Calculated properties

Within GGA-PBEsol, Co2NiCu2Al5 (space group P4mm) is found to have an a of 2.855 Å, a c of 14.73 Å, a crystallographic density D_x of 6.067 g/cc, a ⟨d_NN⟩ of 2.475 Å, a distance from copper to the closest atom in its first coordination shell of 2.552 Å and a distance from Cu to its farthest first-shell neighbor of 3.012 Å.
rhombohedral CdCu3O8SiSn (space group #160) was studied in GGA-PBEsol, where its shear modulus (VRH average) equals 31.47 GPa, its isotropic Young's modulus in the Voigt–Reuss–Hill (VRH) scheme equals 87.92 GPa, its C11 equals 193.0 GPa, its C12 equals 133.2 GPa, its C13 equals 115.1 GPa and its C33 equals 172.4 GPa.
When CaCl2 (Pnnm) is measured, a = 6.24, c = 4.2 Å (on the paper's own axes) and the density is 2.16 g/cm³ (298 K). Within GGA-PBEsol, hydrophilite (calcium dichloride) is found to have an a of 6.175 Å, a b-axis lattice constant of 6.413 Å, a c of 4.119 Å, a crystallographic density D_x of 2.260 g/cc, a ⟨d_NN⟩ of 2.715 Å and a distance from chlorine to the closest atom in its first coordination shell of 2.715 Å.
Within optB88-vdW, rhombohedral C2Hf5N3 (space group #166) ((0001) biaxial strain, ε = +1.2%) is found to have an electronic DOS in a window of about ±0.2 eV centered on the Fermi energy of 0.230 states/eV per atom.
Measurements on Al3Pt5 (Ge3Rh5 type, Pbam) find a = 5.417, b = 10.704, c = 3.956 Å (powder XRD with LaB6 standard, on the paper's own axes). Measurements on unstrained Al3Pt5 (Pbam) find a density of 15.342 g/cm³ (X-ray). Within GGA-PBEsol, orthorhombic Al3Pt5 (space group #55) ((001) biaxial strain, ε = -2.4%) is found to have an a of 5.280 Å, a b-axis lattice constant of 10.50 Å, a c of 4.068 Å, a crystallographic density D_x of 15.55 g/cc, a ⟨d_NN⟩ of 2.538 Å and a distance from platinum to the closest atom in its first coordination shell of 2.473 Å.
tetragonal MgMnO2 (space group #141) was studied in PBE+U, where its a equals 6.195 Å and its c equals 8.738 Å.
Within GW (G₀W₀@PBE), rhombohedral ordered Mg0.5Zn0.5HfO3 (space group #146) is found to have a theoretical direct gap E_g,dir of 6.268 eV.
Within rev-vdW-DF2, monoclinic Ag6AuIn4Ni (space group #8) ((010) biaxial strain, ε = -1%) is found to have an electronic DOS in a window of about ±0.4 eV centered on the Fermi energy of 0.353 states/eV per atom.